Calculated properties

LDA run on CaPt2Ge2 (No. 139) finished: theoretical energy gap = 0.00 eV
LDA run on Mg2CdZnTe4 (Pmm2) finished: theoretical energy gap = 1.46 eV
HSE06 run on GaBNP (No. 156), -3% (10-10) biaxial strain finished: theoretical energy gap = 1.45 eV
HSE06 run on Co3CuAl2 (No. 99), +1.5% (001) biaxial strain finished: theoretical energy gap = 0.00 eV
vdW-DF-cx run on tungsten triselenide (No. 221), +1.6% (001) biaxial strain finished: theoretical energy gap = 0.00 eV
PBEsol+DMFT run on Nb2CN (Amm2) finished: theoretical energy gap = 0.00 eV
PBEsol run on Y10ZnIn (I4/mmm) finished: theoretical energy gap = 0.00 eV
revPBE0 run on Hg2MgSe2Te (No. 119) finished: theoretical energy gap = 1.26 eV
HSE06 run on InGa3AlN5 (No. 160), +1.6% (0001) biaxial strain finished: theoretical energy gap = 1.96 eV
revTPSS run on Cs3OI (No. 221), same cell size and shape as Rb3OI finished: theoretical energy gap = 0.73 eV
DD-PBE0 run on LuAP (No. 155), same cell size and shape as GaAlO3 finished: theoretical energy gap = 7.97 eV
HSE06 run on MnAlSn (No. 62), -1.6% (001) biaxial strain (remark: doubtful: the k-points may have missed a band edge, or a crossing of bands) finished: theoretical energy gap = 1.87 eV
DD-r2SCANH run on Cs2CdMgI2Br4 (No. 139) finished: theoretical energy gap = 3.44 eV
LDA run on In3GaAs4 (No. 115), +1.5% (110) biaxial strain finished: theoretical energy gap = 0.00 eV [observed: unstrained In3GaAs4 (alloy, F-43m): band gap 0.57 eV (13 K, photoluminescence)]
LDA+SOC run on K2NiF4-type rubidium tetrafluorozincate (No. 139) finished: theoretical energy gap = 4.12 eV
HISS run on BaGa2 (No. 227) finished: theoretical energy gap = 0.00 eV